First-principles data

When TiBe12 (I4/mmm) is calculated with r2SCAN0, the shear modulus of a randomly oriented polycrystal is 158 GPa, the E (polycrystalline average) is 339 GPa, the isotropic Poisson's ratio is 0.0745, the elastic stiffness coefficient c11 is 388 GPa, the elastic stiffness coefficient c12 is -3.2 GPa and the elastic stiffness coefficient c13 is 16.7 GPa. As measured, it has a shear modulus of 128 GPa (D2b), a Young's modulus of 294.9 GPa (polycrystal, nanoindentation) and a Poisson's ratio of 0.099 (D2b).